Calculated properties

Formula & Space group & System & Method & Remark & Result & experiment \\
\hline
monoclinic indium monosulfide & C2/m & +3% biaxial strain in the (010) plane & DFT-LDA & - & average volume per atom 23 A^3/atom & unstrained InS (Pnnm): volume 23.29 Å³/atom (diffraction) \\
tetragonal Pb₂ZrHfO₆ & P4/mmm & at 9 GPa & GGA-PBE & - & relative change in volume ΔV/V0 -4.918 % & - \\
B3Ta3N8 & P-6 & - & PET-OMAD-S (machine-learned potential) & without LO-TO splitting & highest-frequency Γ mode without LO–TO splitting 1054 cm^-1 & - \\
PtHgSi & F-43m & - & r2SCAN meta-GGA & - & calculated density 12.02 g/cc; mean distance to the closest neighbouring atom 2.669 Å; a-axis lattice constant 6.164 Å; average distance from the Hg site to its 4 nearest neighbors 2.669 Å & - \\
rhombohedral Tl₃SbS₃ & R3m & +2.25% uniaxial strain along [11-20], other dimensions held & HSE06@PBE & - & calculated bandgap energy 1.8 eV & unstrained Tl3SbS3 (R3m): band gap 1.48 eV (direct) \\
tetragonal Mg₂HgZnO₄ & P4mm & - & MACE-MPA-0 (machine-learned potential) & - & B0 117 GPa & - \\
dolomite-type MgB₂SnO₆ & - & - & GGA-PBE & without LO-TO splitting & highest-frequency Γ mode without LO–TO splitting 1203 cm^-1 & - \\
rutile SnO2 & P42/mnm & - & RPBE+D3 & - & calculated lowest direct bandgap 0.703 eV & band gap 3.6 eV (tetragonal) \\
high quartz (silica) & - & +1% biaxial strain in the (0001) plane & HSE06@PBE & - & calculated bandgap energy 7.4 eV & unstrained SiO2 (phase not stated): band gap 8.6 eV \\
cubic ZnCdGa₄O₈ & F-43m & at 7.5 GPa & GFN1-xTB (tight binding) & doubtful: the cell isn't fully relaxed & average volume per atom 11 A^3/atom & - \\
monoclinic TaNbO₅ & Cm & +4.5% shear strain between [100] and [010] & GGA-PBEsol & - & strain energy 1.651 meV per atom; τ 0.845 GPa & - \\
orthorhombic AuSn₂Sb₂ & C222 & - & GGA-PBEsol & - & E_f 0.0 eV/atom & - \\
rhombohedral ordered AlAs₀.₅Sb₀.₅ & R3m & -1.5% biaxial strain in the (0001) plane & PW91 & - & calculated bandgap energy 0.4 eV & - \\
cubic lead metasilicate & Pm-3m & - & revPBE & - & Hill shear modulus 111.5 GPa; isotropic Young's modulus in the Voigt–Reuss–Hill (VRH) scheme 277.4 GPa; C11 246.5 GPa; C12 148.1 GPa; C44 191.0 GPa & PbSiO3 (amorphous): Young's modulus 44.08 GPa \\
orthorhombic Mn₅Co₃N₂ & Pmm2 & +3.6% shear strain between [010] and [100] & AM05 & doubtful & density of states within about 0.2 eV of the Fermi energy 0.769 states/eV per atom; spin polarization near EF 28.87 %; maximum atom-resolved spin moment 3.256 μ_B & - \\
L12 AuAg₃ & - & - & GGA-PBEsol & - & density of states within about 0.2 eV of the Fermi energy 0.261 states/eV per atom; Hill shear modulus 35.77 GPa; isotropic Young's modulus in the Voigt–Reuss–Hill (VRH) scheme 98.48 GPa; C11 159.2 GPa; C12 119.8 GPa; C44 53.25 GPa & - \\
rhombohedral scandium oxide & R3m & -2.4% uniaxial strain along [11-20] & CHGNet 0.3.0 (machine-learned potential) & - & strain energy 2.723 meV per atom; uniaxial stress (tension positive) -2.796 GPa & - \\
SnSi3O8 & R3m & at 1.5 GPa & rVV10 & - & calculated bandgap energy 2.9 eV & - \\
rhombohedral NaCuClI & R3m & at 2 GPa & GGA-PBE & without LO-TO splitting & highest-frequency Γ mode without LO–TO splitting 274 cm^-1 & - \\
tin disulfide & - & atomically thin sheet & GGA-PBEsol & - & ionization potential (IP) 6.7 eV & - \\
mohite (dicopper tin trisulfide) & - & +1% biaxial strain in the (001) plane & DFT-LDA & - & strain energy 1.816 meV per atom; mean in-plane stress σ∥ (positive = tensile) 1.521 GPa & - \\
cubic PdCuAuGe & F-43m & at 5 GPa & GGA-PBE & - & density of states within about 0.2 eV of the Fermi energy 0.299 states/eV per atom; mean Fermi velocity ⟨vF⟩ 9.202 10⁵ m/s & - \\
orthorhombic Ni₆GaBi & Pmm2 & +3% biaxial strain in the (010) plane & GGA-PBE & - & strain energy 15.48 meV per atom; mean in-plane stress σ∥ (positive = tensile) 6.596 GPa & - \\
monoclinic GeSn₂N₄ & Pm & - & SevenNet-0 (machine-learned potential) & - & E_f 0.2 eV/atom & - \\